* ordered Ba₀.₅Sr₀.₅O (P3̄m1): LDA theoretical band gap 2.57 eV
* HfTi2Cr2N5 (R3m), R3m order with 10% unlike pairs: HSE06 (remark: not the ground state) theoretical band gap 0.00 eV
* Ti2Fe2RhCuAl2 (P-4m2): r2SCAN theoretical band gap 0.00 eV
* HgSnBi2 (Fm-3m), at 1.5 GPa: HSE06 theoretical band gap 0.00 eV
* C₂H₄Sb₄ (Cc): r²SCAN+D3(BJ) theoretical band gap 1.09 eV
* ordered Ba₀.₂₅Sr₀.₅Ca₀.₂₅Te (P2/m): HSE06 theoretical band gap 2.26 eV
* C₂H₈CdI₂N₄Se₂ (P2₁/c): PBEsol theoretical band gap 2.85 eV
* AuCu₂GeTe₄ (I4̄2m), +2% biaxial strain in the (001) plane: HSE06 theoretical band gap 0.00 eV
* Pb₃CdSeTe₃ (Cm), +3% biaxial strain in the (001) plane, other dimensions held: r2SCAN theoretical band gap 1.01 eV
* Ni₇Co (R3̄m), on the lattice of Mn7Co: LDA theoretical band gap 0.00 eV
* CoNi₁₂Cu₃ (P4/mmm): r2SCAN theoretical band gap 0.00 eV
* Ta₂Ru₅Co (P4/mmm), +3% biaxial strain in the (100) plane, other dimensions held: PBEsol theoretical band gap 0.00 eV
* ordered MnCo₂Si₀.₅Ge₀.₅ (P4/mmm), +2% biaxial strain in the (001) plane: r2SCAN theoretical band gap 0.00 eV
* SrPbHf2O6 (Pmma), Pmma order with 67% unlike pairs: HSE06 theoretical band gap 4.57 eV
* RuP₄ (ruthenium tetraphosphide) (C222₁): HSE06 theoretical band gap 1.53 eV [experiment: RuP4 (r, CdP4 type, P21/c): band gap = 0.38 eV (powder, 300 to 500 K, thermal gap, twice the resistivity activation energy, resistivity vs temperature)]
* SrZrO3 (Pnma): CAM-B3LYP theoretical band gap 8.56 eV
* Ca₆HfS₈ (Fm3̄m), +3% uniaxial strain along [111], other dimensions held: r2SCAN theoretical band gap 2.69 eV
* AgNSiO (Cmcm): HSE06 theoretical band gap 0.00 eV
* C6H10N2O4 (Ibam): HSE06+D3(BJ) theoretical band gap 2.41 eV
* Ag₂UF₈ (I4/mmm): HSEsol theoretical band gap 2.86 eV
* A7 phosphorus (R3̄m), -2% biaxial strain in the (0001) plane: HSE06+D3(BJ) theoretical band gap 0.00 eV [experiment: unstrained P (orthorhombic black phosphorus, Cmce): band gap = 0.28 eV (powder, diffuse reflectance infrared spectroscopy)]
* Ba2Mg4PbSn3 (P-4m2), on the lattice of Ba2Mg4GaSn3: MGGAC theoretical band gap 0.00 eV
* ZrFeSi (P4/nmm), on the lattice of LuFeSi: PBEsol theoretical band gap 0.00 eV
* InTiPt₆ (P4/mmm): r2SCAN theoretical band gap 0.00 eV
* RbMgAgTe₂ (I4̄m2): DD-RSH-CAM theoretical band gap 2.81 eV
* Sb₂S₇ (P1̄), -2% biaxial strain in the (001) plane: LAK theoretical band gap 1.51 eV
* TiGe2O6 (P-31m), on the lattice of ZrGe2O6: PBEsol+DMFT theoretical band gap 3.42 eV
* CsRbMnCl₄Br₂ (I4̄m2), on the lattice of CsKMnCl4Br2: PBEsol theoretical band gap 0.83 eV
* Cr₃C₂ (chrome carbide) (P4/mbm), +1% biaxial strain in the (110) plane: OFR2 theoretical band gap 0.00 eV [experiment: unstrained Cr3C2 (Pnma): band gap = 0 eV (metallic, no gap)]
* TaW4MoN6 (P-6m2): r2SCAN theoretical band gap 0.00 eV
* Hf3Ni2Si3Ge (Cm): HSE06 theoretical band gap 0.00 eV
* AlAsO4 (C2221), on the lattice of GaAsO4: LDA theoretical band gap 3.98 eV